{"formula": "ordered BaCa2PSb0.5As0.5", "sg": "I4mm", "xc": "PBEsol", "mean electronic relative permittivity": 6.856, "long-wavelength refractive index (mean over directions)": 2.618, "birefringence (extraordinary less ordinary index)": -0.064}
{"formula": "SrAgI5Br", "sg": "P1", "xc": "PBEsol", "bulk modulus [GPa]": 10}
{"formula": "intermetallic Ca4Fe", "sg": "Pm-3m", "xc": "HSE06", "magnetic moment [μB/atom]": 0.50}
{"formula": "LaRu2Si2N", "sg": "I4/mmm", "xc": "PBEsol", "density of states within about 0.2 eV of the Fermi level [states/eV per atom]": 0.294, "shear modulus (Hill average) [GPa]": 63.73, "Young's modulus (Hill average) [GPa]": 171.3, "elastic constant C11 [GPa]": 248.8, "elastic constant C12 [GPa]": 128.4, "elastic constant C13 [GPa]": 156.5}
{"formula": "ordered In0.25Al0.75Se", "sg": "P63mc", "xc": "PET-MAD-S 1.6+D3(BJ) (machine-learned potential)", "elastic constant C44 [GPa]": 8.33, "Poisson's ratio (Hill average)": 0.259}
{"formula": "Al2SnS", "sg": "I-42d", "xc": "r2SCAN", "electron effective mass [m_e]": 0.33}
{"formula": "CaHg2ZnS4 (calcium mercury zinc sulfide)", "sg": "P3m1", "xc": "r2SCAN", "lowest optical phonon at the zone centre (negative if imaginary) [cm⁻¹]": 17.90, "mean lattice thermal conductivity at 300 K [W/(m K)]": 0.972, "lattice thermal conductivity across the c axis at 300 K [W/(m K)]": 1.228, "mean lattice thermal conductivity at 300 K with a single isotope of each element [W/(m K)]": 0.977}
{"formula": "dinickel silicide", "sg": "Fm-3m", "xc": "r²SCAN+rVV10", "density of states within about 0.2 eV of the Fermi level [states/eV per atom]": 0.660, "mean Fermi velocity [10⁵ m/s]": 4.382}
{"formula": "RbNa2Sc3Se6 (rubidium sodium scandium selenide)", "sg": "Cm", "xc": "TASK", "computed band gap [eV]": 2.36}
{"formula": "RuCu3Al4", "sg": "Cmmm", "xc": "LDA", "remark": "doubtful: it includes the strain energy of another functional's geometry", "formation energy [eV/atom]": -0.37}
{"formula": "WNbCSn", "sg": "P-3m1", "xc": "PBEsol", "remark": "without LO-TO splitting", "highest zone-center phonon [cm-1]": 657}
{"formula": "SrCaMg4Al2Sn2", "sg": "Amm2", "xc": "PBEsol", "elastic Debye temperature [K]": 338.2}
{"formula": "Ti2Sn3S7Se3", "sg": "P3m1", "case": "under uniaxial strain of +1.5% in the [11-20] direction", "xc": "SCAN+rVV10", "remark": "doubtful: the cells may differ in a second way, such as a distortion that only some of them made, so their differences needn't come from the stated change", "computed band gap [eV]": 0.49}
{"formula": "Nb2PdNiZn2In2", "sg": "P-4m2", "xc": "r²SCAN+rVV10", "density of states within about 0.2 eV of the Fermi level [states/eV per atom]": 0.768}
{"formula": "tin dibromide", "sg": "C2/m", "case": "under an applied pressure of 2 GPa", "xc": "r²SCAN+rVV10", "longest distance from Sn to its first shell of neighbours [Å]": 2.999, "change in volume [%]": -7.093}
{"formula": "Rb2PtS2 (rubidium platinum sulfide)", "sg": "Immm", "case": "in the K2PtS2 lattice", "xc": "PBEsol", "static dielectric constant": 8.2}
{"formula": "K2PbHfTe4", "sg": "P2/m", "xc": "TPSSh", "computed smallest direct gap [eV]": 0.979}
{"formula": "TaWV2Ge2", "sg": "P4mm", "xc": "optB88-vdW", "density of states within about 0.4 eV of the Fermi level [states/eV per atom]": 0.707}
{"formula": "CsLi2Cl3", "sg": "P-4m2", "xc": "HSE06", "volume [Å³/atom]": 25.6}
{"formula": "Li3NbS3Te", "sg": "R3m", "case": "ε_biax = +2% in the (0001) plane", "xc": "LDA+SOC", "computed smallest direct gap [eV]": 2.233}
{"formula": "monoclinic indium digermanate", "xc": "HISS", "volume [Å³/atom]": 12.7, "measured": "volume 12.73 Å³/atom (300 K, diffraction)"}
{"formula": "CaPdNiP2 (calcium palladium nickel phosphide)", "sg": "I-4m2", "case": "+3.6% [001] uniaxial strain, lateral dimensions fixed", "xc": "r2SCAN", "computed band gap [eV]": 0.00}
{"formula": "AgHS", "sg": "Aem2", "xc": "LDA", "remark": "doubtful: it relaxed to a cell whose proportions differ from the given one's by over 8%; without LO-TO splitting", "highest zone-center phonon [cm-1]": 2108}
{"formula": "ordered La3PSe0.5S1.5", "sg": "C2", "xc": "r2SCAN", "mean distance from Se to its 6 nearest neighbours [Å]": 3.055, "mean distance from S to its 6 nearest neighbours [Å]": 2.992}
{"formula": "Cd2Zn2S3Se", "sg": "R3m", "xc": "LDA", "lowest optical phonon at the zone centre (negative if imaginary) [cm⁻¹]": 35.14}
{"formula": "AuBeAs (gold beryllium arsenide)", "sg": "P63mc", "xc": "AM05", "density of states within about 0.2 eV of the Fermi level [states/eV per atom]": 0.083}
{"formula": "LiCd2InSe4 (lithium cadmium indium selenide)", "sg": "I-42m", "xc": "N12", "elastic constant C33 [GPa]": 53.52, "elastic constant C44 [GPa]": 22.74, "highest zone-centre vibration of the computed cell [cm⁻¹]": 312.7, "Poisson's ratio (Hill average)": 0.326, "longitudinal speed of sound in a polycrystal [km/s]": 3.454, "transverse speed of sound in a polycrystal [km/s]": 1.756}
{"formula": "moissanite-6H (carborundum)", "xc": "GFN1-xTB (tight binding)", "remark": "without LO-TO splitting", "highest zone-center phonon [cm-1]": 773, "measured": "SiC (3-layer polytype, F-43m): highest zone-centre phonon 795 cm⁻¹ (Raman)"}
{"formula": "Na2Li2ZrO4 (sodium lithium zirconium oxide)", "sg": "C2/m", "xc": "PBEsol", "formation energy [eV/atom]": -2.34}
{"formula": "intermetallic Ti3Mo", "sg": "Immm", "xc": "MS0", "density of states within about 0.2 eV of the Fermi level [states/eV per atom]": 1.224, "mean Fermi velocity [10⁵ m/s]": 2.847}
{"formula": "AlB2-type tantalum diboride", "case": "under uniaxial strain of -3% in the [11-20] direction", "xc": "PBEsol", "density of states within about 0.2 eV of the Fermi level [states/eV per atom]": 0.335, "mean Fermi velocity [10⁵ m/s]": 8.760, "energy relative to the unstrained cell [meV/atom]": 14.99, "uniaxial stress, positive in tension [GPa]": -17.98}
{"formula": "ordered Ge0.8Si0.2", "sg": "I4/mmm", "xc": "BLYP", "formation energy [eV/atom]": 0.50}